DFT-PBEsol gives tetragonal Mn2Ir2Co2GaSi (space group #115) (biaxially strained by +0.75% in the (001) plane) an electronic density of states near the Fermi level (within about 0.2 eV) of 0.369 states/eV per atom, a spin polarization near EF of 94.82 %, a highest spin magnetic moment among all atomic sites of 3.267 μB, an E(ε) − E(0) of 0.938 meV per atom and a mean in-plane stress (negative in compression) of 1.699 GPa. DD-PBE0 gives delafossite ScCuO2 (space group #166) (biaxially strained by +4.5% in the (11-20) plane) a computed bandgap energy of 3.45 eV. In the lab, unstrained ScCuO2 (3-layer polytype, R-3m) shows an optical gap of 3.88 eV (powder, UV-vis absorption spectra). r2SCAN+D3(BJ) gives monoclinic ZrTiSe4 (space group #10) a d_min(Se–first shell) of 2.573 Å and a d_max from Se to its first coordination shell of 2.668 Å. DFT (r2SCAN) predicts that rhombohedral Al2NP (space group #160) (under 2 GPa) has a V/N of 14.7 Å³ per atom.